fluorite-type BaCl2, (110) surface plane, film 15.5 angstroms in thickness
functional: PBE
electron affinity: 1.39 eV

ordered CdS0.5Se0.5 [R3m], (11-20) surface plane, film 8.4 angstroms in thickness
functional: PBE+D4
electron affinity: 4.23 eV

GaN, (10-10) surface plane, film 8.3 angstroms in thickness
functional: LDA
electron affinity: 4.40 eV
measured: electron affinity 4.06 eV ((10-10) face, scanning tunnelling spectroscopy in vacuum)

AlGa2As3 [Imm2], (010) surface plane, film 12.1 angstroms in thickness
functional: PBEsol
electron affinity: 4.29 eV

VF4, sheet
functional: HSE06
electron affinity: 6.38 eV

MoS2, atomically thin sheet
functional: MS2
electron affinity: 4.45 eV

α-Bi2Se3, atomically thin sheet, 2L
functional: LDA
electron affinity: 5.25 eV

AlN [F-43m], (110) surface, 20.1 Å film
functional: PBEsol
electron affinity: 3.06 eV
measured: AlN (P63mc): electron affinity 1.9 eV

monoclinic InGaO3 [C2/m], (100) surface, 12.7 Å film
functional: PBE
electron affinity: 4.96 eV

beta-Si3N4 [P63/m], (0001) surface plane, film 5.8 angstroms in thickness
functional: SCAN
electron affinity: 3.80 eV
measured: Si3N4 (amorphous): electron affinity 2 eV

MgSiAs2, thin film exposing the (11-20) face, film thickness ~10 Å, plane indexed on the ordered lattice
functional: PBE
electron affinity: 4.23 eV

θ-Al2O3 [C2/m], (001) surface plane, film 16.4 angstroms in thickness
functional: LDA
electron affinity: 4.13 eV
measured: Al2O3 (phase not stated): electron affinity 1 eV

In3TeSeS, atomically thin sheet
functional: PBE
remark: doubtful
electron affinity: 4.39 eV

Al2Ga2InSb5 [R3m], (11-20) surface plane, film 4.5 angstroms in thickness
functional: PBE
electron affinity: 3.79 eV

rock-salt BaTe [Fm-3m], (110) surface, 12.3 Å film
functional: HSE06
electron affinity: 2.36 eV
measured: BaTe (cubic, Fm-3m): electron affinity 1.43 eV (298 K)

NaLiAl2O4 [C2/m], (010) surface, 7.1 Å film
functional: PBE+D2
electron affinity: 2.13 eV

ZrSnSSe3 [Cm], sheet, 1 layer
functional: r2SCAN+rVV10
electron affinity: 5.25 eV

CSi2 [Imm2], (100) surface, 9.7 Å film
functional: PBE
electron affinity: 4.83 eV

PbCdO2 [P4mm], atomically thin sheet, 2L
functional: rev-vdW-DF2
remark: doubtful
electron affinity: 2.81 eV

CdZrN2 [R-3m], (10-10) surface, 3.8 Å film
functional: HSE06@PBE
electron affinity: 4.06 eV

Bi2Sb2Se3Te3, sheet
functional: LDA
remark: doubtful
electron affinity: 5.31 eV

Ga4Te2SeS [Pm], sheet, 2 layers
functional: PBE
remark: doubtful
electron affinity: 4.25 eV

rock-salt MgSe [Fm-3m], (001) surface plane, film 8.2 angstroms in thickness
functional: PBEsol
electron affinity: 3.54 eV

SbInSe2Te, atomically thin sheet
functional: HSE06
remark: doubtful
electron affinity: 3.89 eV

InBP2 [R3m], (11-20) surface plane, film 7.4 angstroms in thickness
functional: PBE
electron affinity: 4.38 eV

InSe, atomically thin sheet
functional: PBE+D3(BJ)
electron affinity: 3.79 eV

Ca2NH [P-3m1], (10-10) surface plane, film 12.0 angstroms in thickness
functional: LDA
electron affinity: 1.59 eV

GeSiO4 [C2221], (110) surface, 15.2 Å film
functional: RPBE
electron affinity: 3.61 eV

argutite (GeO2), (001) surface plane, film 7.2 angstroms in thickness
functional: PBEsol+D3(BJ)
electron affinity: 6.31 eV

Sc2MgGeO6 [P21/c], (010) surface plane, film 8.0 angstroms in thickness
functional: HSE06
electron affinity: 2.81 eV

monoclinic Ag2CO3, (001) surface plane, film 4.9 angstroms in thickness
functional: r2SCAN+D3(BJ)
electron affinity: 4.14 eV

Sn2PtSSe5 [Cm], sheet, 2 layers
functional: PBE
remark: doubtful
electron affinity: 4.62 eV